Within PBEsol, rhombohedral GaAlO$_3$ in R3c, No. 161 is found to have a volume of 9.1 Å³ per atom. Within PET-OMat-S (machine-learned potential), tetragonal Mn$_2$PtPd$_5$ in P4/mmm, No. 123 is found to have a volume of 15.1 Å³ per atom. SiO2 in P6222 was studied in non-SCC DFTB (tight binding), where its volume equals 13.0 Å³ per atom. As measured, it has a volume of 13.23 Å³/atom (diffraction). Within PBE, Sr2CaO3 in P-3m1 (-1.2% biaxial strain in the (0001) plane) is found to have a volume of 16.2 Å³ per atom. cubic indium metal in Im$\bar{3}$m, No. 229 (+1% uniaxial strain along [111]) was studied in PBE, where its volume equals 27.4 Å³ per atom. In experiments on unstrained In (I4/mmm), the volume is 26.02 Å³/atom (diffraction). Within PBEsol, FeCd13 in C2/m (-1.5% uniaxial strain along [010]) is found to have a volume of 19.9 Å³ per atom. Within PBE, rhombohedral Hf$_3$WC$_4$ in R$\bar{3}$m, No. 166 (-1.2% biaxial strain in the (11-20) plane) is found to have a volume of 11.7 Å³ per atom. Within PET-OMAD-S (machine-learned potential), gamma-titanium monoaluminide in P4/mmm, No. 123 (at 6 GPa) is found to have a volume of 15.0 Å³ per atom. orthorhombic TiCoPtAl in Pmmm, No. 47 (-2.4% biaxial strain in the (001) plane) was studied in MACE-MPA-0 (machine-learned potential), where its volume equals 13.5 Å³ per atom. Within MACE-MPA-0 (machine-learned potential), tetragonal ordered Ba$_{0.5}$Ca$_{0.5}$ZrO$_3$ in I$\bar{4}$2m, No. 121 is found to have a volume of 14.5 Å³ per atom. trigonal ordered CdS$_{0.25}$Se$_{0.5}$Te$_{0.25}$ in P3m1, No. 156 (P3m1 order with 30% unlike pairs) was studied in PBEsol, where its volume equals 28.8 Å³ per atom. Within PBE, beta-Ag$_8$SnSe$_6$ (-1.5% biaxial strain in the (001) plane) is found to have a volume of 23.9 Å³ per atom. Measurements on unstrained Ag8SnSe6 (Pmn21) find a volume of 22.80 Å³/atom (diffraction). CsRbSiBrI5 in Imm2 (+2.4% biaxial strain in the (001) plane) was studied in SevenNet-0 (machine-learned potential), where its volume equals 42.9 Å³ per atom. Within MACE-MPA-0 (machine-learned potential), Zr4Cr3N7 in C2/m (-3% uniaxial strain along [100]) is found to have a volume of 10.6 Å³ per atom. Within PET-OMAD-S+D3(BJ) (machine-learned potential), hexagonal ordered In$_{0.25}$Ga$_{0.25}$Al$_{0.5}$N in P$\bar{6}$m2, No. 187 (at 8 GPa) is found to have a volume of 10.9 Å³ per atom. Within MACE-MPA-0 (machine-learned potential), rhombohedral V$_2$CO in R$\bar{3}$m, No. 166 (+2% biaxial strain in the (0001) plane) is found to have a volume of 11.0 Å³ per atom.